First-principles data

Experiment gives CsFeO2 (Pbca) an ordered moment of 3.9 μB (for Fe, neutron powder diffraction).
Task: estimate the r2SCAN+rVV10 result for CsFeO2 [Fd-3m].
Answer: largest atom-resolved magnetic moment 3.43 μ_B, saturation magnetic polarisation J_s 0.00 T and energy gain of the FM state over the most stable alternative spin configuration -574 meV per magnetic atom

Experimentally, CaV2O4 (P21/c) has an ordered moment of 1.01 μB (monoclinic distorted CaFe2O4-type, single crystal, for V, 6 K, single-crystal neutron diffraction).
Q: What does r2SCAN+U give for CaV2O4 [P21/c]?
A: The largest atom-resolved magnetic moment is 1.50 μ_B, the saturation magnetic polarisation J_s is 0.00 T and the energy gain of the FM state over the most stable alternative spin configuration is -27 meV per magnetic atom.

Task: estimate the hybrid DFT (HSE06) result for K3LiCu2As2 [C2/m].
Answer: magnetic moment 0.00 μ_B/atom

Task: estimate the r2SCAN+U result for CsFeMo2O8 [No. 147].
Answer: calculated E_g 2.98 eV